{"formula": "AgLiCl2", "sg": "R-3m", "case": "(10-10) surface plane, 8.6 Å thick film", "xc": "revTPSS", "calculated minimum direct band gap [eV]": 2.055}
{"formula": "Al5GaN6", "sg": "P31m", "case": "(10-10) surface plane, 9.4 Å thick film", "xc": "HSE06@PBE", "calculated minimum direct band gap [eV]": 4.111}
{"formula": "SnSi2", "sg": "I41/amd", "case": "(100) surface plane, 4.1 Å layer with hydrogen surface passivation", "xc": "HSEsol", "calculated minimum direct band gap [eV]": 2.004}
{"formula": "zinc-blende AlAs", "sg": "F-43m", "xc": "revTPSS", "calculated minimum direct band gap [eV]": 2.069, "experiment": "smallest direct gap 3.14 eV (zincblende, 300 K, transmission)"}
{"formula": "monoclinic ZrO2", "sg": "P21/c", "case": "(010) surface, 7.8 Å film", "xc": "r²SCAN", "calculated minimum direct band gap [eV]": 2.545, "experiment": "bulk ZrO2 (monoclinic, P21/c): smallest direct gap 5.3 eV (electron energy loss spectroscopy)"}
{"formula": "Ga2Al2P3As", "sg": "Cm", "case": "(010) surface plane, 9.8 Å thick film", "xc": "HSE06@PBE", "calculated minimum direct band gap [eV]": 2.501}
{"formula": "Pb2SeTe", "sg": "R-3m", "xc": "HSE", "calculated minimum direct band gap [eV]": 1.071, "experiment": "PbSe0.5Te0.5 (alloy, Fm-3m): band gap 0.3 eV (300 K, optical gap)"}
{"formula": "germanium (Ge)", "case": "(110) surface plane, 8.0 Å layer with hydrogen surface passivation", "xc": "GGA-PBEsol", "calculated minimum direct band gap [eV]": 1.163}
{"formula": "InGaSeTe", "sg": "R3m", "case": "two-dimensional crystal, 1L nanosheet", "xc": "r²SCAN", "calculated minimum direct band gap [eV]": 2.172}
{"formula": "Hf3ZrS5Se3", "sg": "Pm", "case": "two-dimensional crystal, 2L", "xc": "PBE+D3(BJ)", "calculated minimum direct band gap [eV]": 0.663}
{"formula": "zinc-blende SiGe", "sg": "F-43m", "case": "(110) surface plane, 9.9 Å layer with hydrogen surface passivation", "xc": "GLLB-SC", "calculated minimum direct band gap [eV]": 1.749}
{"formula": "SnGeO4", "sg": "P21/c", "case": "(010) surface plane, 4.9 Å thick film", "xc": "GGA-PBE", "calculated minimum direct band gap [eV]": 1.281}